Simulation summary

When Ta2S5 (C2/c) is calculated with MACE-MPA-0 (machine-learned potential), the cell volume per atom is 21.9 A^3/atom.
We ran r2SCAN+rVV10 on Nb2AgTe4 (P3m1) and found that its cell volume per atom is 26.0 A^3/atom.
We ran r2SCAN meta-GGA on HfTa2W8 (C2/m) (+0.75% uniaxial strain along [001]) and found that its cell volume per atom is 16.6 A^3/atom.
We ran GGA-PBEsol on β1-Cu<sub>3</sub>Al (Fm-3m) and found that its cell volume per atom is 12.1 A^3/atom.
When Sr2MgPBi (P4/mmm) is calculated with r2SCAN meta-GGA, the cell volume per atom is 32.8 A^3/atom.
We ran GGA-PBEsol on W3MoN4 (Fmm2) and found that its cell volume per atom is 10.1 A^3/atom.
When Li<sub>2</sub>SrCrO<sub>4</sub> (I-42m) is calculated with LC-ωPBE, the cell volume per atom is 11.7 A^3/atom.
We ran GGA-PBEsol on Co2AuSn (P4/mmm) and found that its cell volume per atom is 14.0 A^3/atom.
When Au<sub>3</sub>Cu<sub>3</sub>Ga<sub>2</sub> (Pmmm) is calculated with DFT-LDA, the cell volume per atom is 14.2 A^3/atom.
When TaNb3P8 (P1) is calculated with PET-OMAD-S+D3(BJ) (machine-learned potential), the cell volume per atom is 15.1 A^3/atom.
When TiAlO3 (titanium aluminum oxide) (Pnma) (-3% axial strain in the [010] direction) is calculated with SevenNet-0 (machine-learned potential), the cell volume per atom is 9.1 A^3/atom.
When BeCdPb<sub>2</sub>As<sub>4</sub> (I-4) (-1.2% [110] uniaxial strain) is calculated with PET-OMAD-S (machine-learned potential), the cell volume per atom is 25.9 A^3/atom.
We ran GGA-PBEsol on neodymium copper oxide (Nd<sub>2</sub>CuO<sub>4</sub>) (I4/mmm) (at a pressure of 3 GPa) and found that its cell volume per atom is 12.5 A^3/atom. In the lab, Nd2CuO4 (I4/mmm) at ambient pressure shows a volume of 13.53 Å³/atom (diffraction).
When LuMn<sub>2</sub>Ge<sub>2</sub> (I4/mmm) is calculated with GGA-PBEsol, the cell volume per atom is 15.6 A^3/atom.
When PdCo<sub>2</sub>PtSn<sub>2</sub> (P3m1) is calculated with GGA-PBEsol, the cell volume per atom is 15.2 A^3/atom.
When C<sub>3</sub>H<sub>12</sub>GaN (R3m) (at a pressure of 8 GPa) is calculated with HSE06+D3, the cell volume per atom is 6.8 A^3/atom. Experiment gives C3H12GaN (R3m) at ambient pressure a volume of 9.78 Å³/atom (150 K, diffraction).
We ran GGA-PBEsol on Mg<sub>7</sub>S<sub>5</sub>Se<sub>2</sub> (R-3m) and found that its cell volume per atom is 18.1 A^3/atom.
When bismuth oxyselenide (Bi<sub>2</sub>O<sub>2</sub>Se) (I4/mmm) (-0.75% [100] uniaxial strain) is calculated with r2SCAN meta-GGA, the cell volume per atom is 18.6 A^3/atom. In experiments on unstrained Bi2O2Se (I4/mmm), the volume is 18.49 Å³/atom (diffraction).
When AuAsSe<sub>4</sub> (C2/c) is calculated with SevenNet-l3i5 (machine-learned potential) (remark: doubtful: it relaxed to a cell whose proportions differ from the given one's by over 8%), the cell volume per atom is 27.6 A^3/atom.
When rock-salt cadmium(II) telluride (Fm-3m) is calculated with r2SCAN meta-GGA, the cell volume per atom is 28.2 A^3/atom. Experimentally, CdTe (F-43m) has a volume of 34.01 Å³/atom (diffraction).
We ran rev-vdW-DF2 on selenious anhydride (SeO<sub>2</sub>) (Fm-3m) and found that its cell volume per atom is 10.9 A^3/atom. When SeO2 (P42/mbc) is measured, the volume is 14.58 Å³/atom (139 K, diffraction).
We ran r2SCAN+rVV10 on monogermane (GeH<sub>4</sub>) (P2<sub>1</sub>2<sub>1</sub>2<sub>1</sub>) (remark: doubtful: two programs disagree under rev-vdW-DF2) and found that its cell volume per atom is 12.4 A^3/atom.
We ran r2SCAN+D3(BJ) on rutile titanium(IV) oxide (P4<sub>2</sub>/mnm) and found that its cell volume per atom is 10.3 A^3/atom. Experiment gives it a volume of 10.40 Å³/atom (diffraction).
We ran optB88-vdW on GeSc2Te4 (I-4m2) and found that its cell volume per atom is 29.7 A^3/atom.
When Gd2S3-type Y2O3 (Pnma) (at 7.5 GPa) is calculated with GGA-PBEsol, the cell volume per atom is 12.0 A^3/atom. Experimentally, Y2O3 (Ia-3) at ambient pressure has a volume of 14.90 Å³/atom (295 K, diffraction).
When Cs<sub>2</sub>PdZnBr<sub>6</sub> (I4/mmm) is calculated with PET-MAD-S 1.6 (machine-learned potential), the cell volume per atom is 32.5 A^3/atom.
When ordered Co<sub>2</sub>Sn<sub>0.5</sub>Ge<sub>0.5</sub> (Pmc2<sub>1</sub>) is calculated with GGA-PBEsol, the cell volume per atom is 12.2 A^3/atom.
We ran r2SCAN meta-GGA on Ni<sub>8</sub>Bi<sub>2</sub>P (Immm) and found that its cell volume per atom is 13.4 A^3/atom.
We ran r2SCAN meta-GGA on MoCu<sub>4</sub> (I4/m) and found that its cell volume per atom is 12.4 A^3/atom.
We ran MACE-MPA-0 (machine-learned potential) on CaFeSi2 (Cmcm) (at 2.5 GPa) and found that its cell volume per atom is 16.9 A^3/atom.
We ran r2SCAN meta-GGA on Hf2TiSiC4 (P3m1) (P3m1 order with 10% unlike pairs) and found that its cell volume per atom is 13.8 A^3/atom.
We ran rev-vdW-DF2 on chromium(VI) fluoride (CrF<sub>6</sub>) (R-3) (remark: doubtful: two programs disagree under rev-vdW-DF2) and found that its cell volume per atom is 12.7 A^3/atom.